DFT results

Q: What does PBEsol give for Ru3Cu (space group P-6m2)?
A: The orientationally averaged ρλ figure of merit is 6.376 10⁻¹⁶ Ω m², the in-plane ρ_0 × λ (⊥ c) is 5.468 10⁻¹⁶ Ω m², the ρλ along the c-axis is 9.544 10⁻¹⁶ Ω m², the VRH Poisson's ratio is 0.289, the polycrystalline longitudinal sound velocity is 6.273 km s⁻¹ and the polycrystalline transverse sound velocity is 3.416 km s⁻¹.

Task: estimate the r2SCAN result for W (space group Im3̄m, cubic) (+1% biaxial strain in the (111) plane).
Answer: D(E) averaged from about 0.2 eV below to about 0.2 eV above E_F 0.390 states/eV per atom, Fermi-surface average of v_F 8.366 10⁵ m/s, direction-averaged ω_p 7.400 eV, Drude plasma frequency for light polarized in the basal plane 7.364 eV, free-carrier plasma energy in the c direction 7.472 eV and orientationally averaged ρλ figure of merit 9.077 10⁻¹⁶ Ω m²
Experimentally, W (Im-3m) has a product of resistivity and mean free path of 10.1 10⁻¹⁶ Ω m² (film, by Fuchs' model, Fuchs-Sondheimer fit of resistivity against thickness). Experimentally, unstrained W (Im-3m) has a plasma energy of 6.2 eV (295 K, Drude fit), a plasma energy of 7 eV (infrared surface-wave interferometry) and a plasma energy of 6.4 eV.